First-principles data

We ran HISS on ordered Na0.25Li1.75O (No. 44) (remark: doubtful: the cell and its end members may not have kept one structure) and found that its energy of mixing from Li2O and Na2O in the P42/mnm structure is 30.67 meV/atom.

When CaMgAu2Ga (No. 119) is calculated with DFT (PBEsol), the resistivity times mean free path, ρλ (in the basal plane) is 10.63 10⁻¹⁶ Ω m², the resistivity times mean free path, ρλ (along c) is 12.87 10⁻¹⁶ Ω m² and the Poisson's ratio (Hill average) is 0.418.

We ran HISS on YIr2Zn (No. 160) and found that its calculated band gap is 0.00 eV.

When RbPtO6Cl (No. 149) is calculated with DFT (r2SCAN), the volume is 14.6 Å³ per atom.

We ran DFT (r2SCAN) on Cs2CaBr2I2 (No. 139) and found that its static dielectric constant is 6.5.

When Nb2V3Al (R-3m) (-1.2% biaxial strain in the (11-20) plane) is calculated with hybrid DFT (HSE06) (remark: without LO-TO splitting), the highest zone-center phonon frequency is 469 cm⁻¹.

When 3R-ZnIn2S4 ((0001) plane strained biaxially by +1.5%) is calculated with optB88-vdW+U, the energy relative to the unstrained cell is 3.501 meV/atom and the mean in-plane stress, positive in tension is 1.639 GPa.

We ran DFT (PBEsol) on TiAl3-type TaNi3 ((100) plane strained biaxially by -2.4%) and found that its volume is 11.7 Å³ per atom. Experiment gives unstrained TaNi3 (I4/mmm) a volume of 12.26 Å³/atom (diffraction).